Nd3NiGaS7 (P63): theory against experiment

Lattice constant c: calculated: GGA-PBE 6.241 Å | experiment: 6.084 Å (powder XRD)
Lattice constant a: calculated: GGA-PBE 9.864 Å | experiment: 9.809 Å (powder XRD)